DFT results

Task: estimate the PBEsol result for Cu3Nb2O8 (P-1) (remark: not the ground state; doubtful: two programs disagree under PBEsol).
Answer: net magnetic moment 0.21 μB/atom

Q: What does r²SCAN+rVV10 give for AgGa2BiSe2 (I-4m2, #119)?
A: The density of states within about 0.2 eV of the Fermi level is 0.076 states/eV per atom.

Q: What does r²SCAN+D3(BJ) give for Mo3S2SeTe3 (Cm, #8) (at 2 gigapascals)?
A: The longest distance from Mo to its first shell of neighbours is 2.721 Å and the change in volume is -4.218 %.

Task: estimate the r²SCAN result for Y3AlN (Pm-3m).
Answer: density of states within about 0.2 eV of the Fermi level 0.398 states/eV per atom, Drude plasma energy (mean over directions) 3.219 eV and resistivity times mean free path, ρλ (mean over directions) 22.23 10⁻¹⁶ Ω m²

Q: What does MACE-MPA-0 (machine-learned potential) give for Ti6SnPb (Amm2, #38)?
A: The volume is 18.3 Å³/atom.

Task: estimate the G0W0+BSE result for SrCaAl2Si2O8F2 (C2) (-1.5% biaxial strain in the (010) plane).
Answer: refractive index at 589 nm with excitons 1.704

Task: estimate the vdW-DF2 result for InGeSbI6 (P312, #149).
Answer: formation energy -0.89 eV/atom

Task: estimate the HSE06 result for Cd2STe (R-3m, #166).
Answer: theoretical band gap 0.00 eV

Q: What does PBEsol give for Ca3PtO4 (I4/mmm)?
A: The theoretical smallest direct gap is 2.510 eV.

Q: What does r²SCAN give for Ga2Al2BP5 (R3m)?
A: The mean electron effective mass is 0.22 m_e.

Task: estimate the r²SCAN result for Li2AlRhO4 (P2/m, #10).
Answer: theoretical band gap 1.97 eV

Q: What does SCAN+rVV10 give for TaNb2Te6H3 (Cm, #8) (remark: doubtful)?
A: The hole mass (harmonic mean over directions) is 0.423 m_e.

Task: estimate the r²SCAN result for Sc3Al3N2O6 (C2/m, #12).
Answer: formation energy -2.93 eV/atom

Task: estimate the optB88-vdW result for Nb10MnRe (I4/mmm, #139).
Answer: volume 17.1 Å³/atom

Task: estimate the HSE06 result for Mo3Rh2Ni (P-6m2, #187).
Answer: formation energy 0.06 eV/atom

Task: estimate the vdW-DF3-opt2 result for Sr2SI2 (R-3m).
Answer: lowest optical phonon at the zone centre (negative if imaginary) 47.11 cm⁻¹

Q: What does PBEsol give for In5P2Sb3 (I-4m2) (remark: without LO-TO splitting)?
A: The highest zone-center phonon frequency is 286 cm-1.

Q: What does PBEsol give for CuAlSiSe4 (I-4, #82)?
A: The volume is 22.0 Å³/atom.

As measured, CuInTe2 (I-42d) has a band gap of 1.06 eV.
Q: What does rev-vdW-DF2 give for CuAu-ordered copper indium telluride?
A: The theoretical band gap is 0.00 eV.

Q: What does PBEsol give for LaCo2Ga2B (P4/mmm, #123)?
A: The bulk modulus is 131 GPa.

Task: estimate the HSE06+D3(BJ) result for Te2As2S (R-3m) (at 1 GPa).
Answer: theoretical band gap 0.81 eV

Q: What does HSE06 give for Li5Cd4 (P-3m1, #164) (in the unit cell of Li5In4)?
A: The theoretical band gap is 0.00 eV.

Q: What does HSEsol give for Sr2NbO4 (I4/mmm, #139) (+2% [110] uniaxial strain, lateral dimensions fixed)?
A: The lowest optical phonon at the zone centre (negative if imaginary) is 78.05 cm⁻¹.

Task: estimate the PET-OMat-S (machine-learned potential) result for YAuAgIn (F-43m, #216).
Answer: longitudinal speed of sound in a polycrystal 3.282 km/s, transverse speed of sound in a polycrystal 1.409 km/s and elastic Debye temperature 171.1 K